As1 Lu2 O8 P1 (space group I-4m2) by DFT-PBEsol -> cell volume per atom 12 Å³ per atom
Cu2 Sb2 Sr1 (space group P4/nmm), (001) biaxial strain, ε = +1% by rev-vdW-DF2 -> density of states within about 0.2 eV of the Fermi energy 0.330 states/eV per atom, strain energy 1.327 meV per atom, average in-plane stress (tensile positive) 0.813 GPa
MnHg2Ga2 (space group Fmmm), -1.2% biaxial strain in the (001) plane by MACE-MPA-0 (machine-learned potential) (remark: not the ground state) -> strain energy 2.288 meV per atom, average in-plane stress (tensile positive) -1.450 GPa
Sc8AlInN10 (space group R-3m), at 3 GPa by DFT-HSE06 -> calculated bandgap energy 1.2 eV
Ge4 Ni2 Pd1 Ru1 (space group Pm) by SevenNet-0 (machine-learned potential) -> cell volume per atom 15 Å³ per atom
L12 Pt3Mn (space group Pm-3m), no spin by DFT-PBE -> cell volume per atom 14 Å³ per atom [experiment: Pt3Mn (Pm-3m): volume 14.83 Å³/atom (diffraction)]
As1 K1 O3 (space group Fd-3m), at 8 GPa by DFT-PBE -> calculated bandgap energy 0.3 eV
Mn1 N2 Si1 (space group Pna2$_1$) by PBE0 -> magnetic moment per atom 0.0 μ_B/atom